DFT results

K2MgMoO2(AsO4)2 [P1]; HSE06 hybrid DFT; theoretical band gap: 3.9 eV
Sc6AsSe5 [C2/m]; DFT (PBEsol); formation energy: -1.7 eV/atom
Bi8CoIn3Nb4O28(011) [#3], nonmagnetic calculation; r2SCAN meta-GGA (remark: may be polar); surface energy: 0.9 J/m2
ordered Ba1.5Sr0.5MgSi2O7 [#8]; r2SCAN meta-GGA; magnetic moment: 0.0 μB/atom
NaAgBi [#187]; r2SCAN+rVV10; density: 7.64 g/cm³; cohesive energy: 2.48 eV/atom; states at Fermi level: 0.18 per eV per atom
LuGaN2(010) [#33]; r2SCAN meta-GGA; surface energy: 1.5 J/m2
sulvanite-type Cu3NbSe4; HSE06 hybrid DFT; theoretical band gap: 2.2 eV [expt.: band gap = 2.13 eV (optical)]
BaBiSe3 [#19]; HSE06 hybrid DFT; complexity factor of the holes in HSE06: 2.3; hole mass in HSE06, in the lightest direction: 0.72 mₑ; hole mass in HSE06, in the heaviest direction: 1.47 mₑ; least vertical distance from the holes' band to the next, near its edge, in HSE06: 0.00 eV; assured complexity factor of the holes in HSE06: 2.3; assured density-of-states mass of the holes in HSE06: 1.53 mₑ
Cs2BaP2O6 [R-3m], (01-13) surface; r2SCAN meta-GGA; surface energy: 0.6 J/m2
HfZrAg2Ga2 [P-6m2], (11-20) surface; r2SCAN meta-GGA (remark: on (11−20), with the saddle 0.48 eV below the gas); barrier to splitting gaseous NH3 in r2SCAN: 0.00 eV
Zr6NiAl2 [P-62m]; r2SCAN meta-GGA; shear modulus: 56 GPa; Young's modulus: 144 GPa
chalcopyrite BeSnP2, anion: P; r2SCAN meta-GGA; energy of hydrolysis to PH3: -2.28 eV per H₂O